Computed values

Crystal, Space group, System, experiment, Method, Remark, Result
rhombohedral Pt2Ni5, R-3m, "Fe_Ni (site 1 of 3), 20% Fe", -, DFT-PBEsol, -, N(E) within ~0.4 eV of E_F 1.290 states/eV per atom; degree of spin polarisation around E_F -57.66 %; total spin magnetic moment of the cell 6.013 μB; maximum site-projected spin moment 2.733 μB
rhombohedral Zn2SeTe(11-20) surface, R3m, 6.3 Å film, -, PBE0@PBE, -, electron affinity χ 3.14 eV
orthorhombic TiO2(001) surface, Pnma, 4.5 Å film, "TiO2 (P42/mnm): ionisation energy 7.57 eV (single crystal, (001) face, UPS work function plus XPS valence-band edge)", LDA+U, -, IP 6.38 eV
tetragonal Sr2ZrRuO6, I4/m, -, -, DFT-PBEsol, -, volumetric mass density 6.002 g/cc; avg. NN distance r_NN 2.111 Å; unit cell dimension a 5.636 Å; lattice parameter c 8.075 Å; mean interatomic distance between ruthenium and its 6 nearest neighbouring atoms 1.972 Å; mean interatomic distance between zirconium and its 6 nearest neighbouring atoms 2.065 Å
monoclinic HfZr3Se4S4, C2, -, -, DFT (LDA), -, mixing energy relative to HfZr3S8 and HfZr3Se8 in the C222 structure 17.14 meV per atom
rutile GeO2(101) surface, -, 7.3 Å film, "bulk GeO2 (rutile, P42/mnm): band gap 4.68 eV (10 K, optical absorption)", HSE06@PBE, -, calculated bandgap energy 4.06 eV
tetragonal ScAg2(100) surface, I4/mmm, 7.1 Å film, -, DFT-PBE, -, avg. NN distance r_NN 2.856 Å; film thickness measured between the outermost atomic centers 5.301 Å; minimum atomic pair distance r_min 2.831 Å
TiSiO4, C2, "F substituting for O (site 4 of 5), 4.17% F", -, DFT-PBE, -, total spin magnetic moment of the cell 1 μB; maximum site-projected spin moment 0.115 μB
trigonal Cd2ZnTe3(11-20) surface, P3m1, 6.7 Å film, -, PBE+D3(BJ), -, IP 5.21 eV
tetragonal BaO2(001) surface, I4/mmm, 10.1 Å film, -, DFT-PBEsol, -, IP 4.40 eV
triclinic Zn6SSe5, P1, "Vac_Zn× (site 4 of 6), 24-atom cell, from the pure elements", -, DFT-PBEsol, -, E_f 3.19 eV
rock-salt TiN(001) surface, -, 14.7 Å film, -, vdW-DF-C09, doubtful: it includes the strain energy of another functional's geometry, surface energy per unit area 1.86 J/m^2
orthorhombic HfSnO4(010) surface, Cmmm, 6.9 Å film, -, DFT-PBEsol, -, IP 7.58 eV
monoclinic PdNi3Ge2Si2, Pm, -, -, PET-OMat-S (machine-learned potential), -, formation energy from the elements -0.39 eV atom⁻¹
trigonal In3GaSe2S2, P3m1, -, -, HSE06@PBE, -, calculated bandgap energy 1.31 eV
rhombohedral MgZn4SSe4(11-20) surface, R3m, 6.1 Å film, -, DFT-PBE, -, avg. NN distance r_NN 2.405 Å; film thickness measured between the outermost atomic centers 4.581 Å; minimum atomic pair distance r_min 2.278 Å
In, Im-3m, "(001) surface, 17.1 Å film", -, DFT-PBE, -, avg. NN distance r_NN 3.266 Å; film thickness measured between the outermost atomic centers 14.90 Å; minimum atomic pair distance r_min 3.246 Å
θ-Al2Cu, -, -, -, rSCAN, -, N(E) within ~0.4 eV of E_F 0.326 states/eV per atom
tetragonal Al2CoCu, P4/mmm, -, -, DFT-PBE, -, N(E) within ~0.2 eV of E_F 0.485 states/eV per atom; ⟨v_F⟩ 4.378 10⁵ m/s
monoclinic SiS2, P2_1/c, "free-standing 2D crystal, 1 layer", -, DFT (LDA), -, IP 6.65 eV
In3P2Sb, Imm2, "(010) surface, 6.5 Å film", -, DFT-PBEsol, -, avg. NN distance r_NN 2.582 Å; film thickness measured between the outermost atomic centers 4.759 Å; minimum atomic pair distance r_min 2.534 Å
Cs2O, R-3m, "(11-20) surface, 10.7 Å film", Cs2O (R-3m): electron affinity 0.6 eV, PBE0@PBE, -, electron affinity χ 1.08 eV
rhombohedral V2AlGaO6, R3, -, -, DFT-PBEsol, doubtful, N(E) within ~0.4 eV of E_F 0.393 states/eV per atom; degree of spin polarisation around E_F 94.26 %
hexagonal PdSe(11-20) surface, P6_3/mmc, 5.7 Å film, -, DFT (LDA), doubtful: it includes the strain energy of another functional's geometry, surface energy per unit area 0.86 J/m^2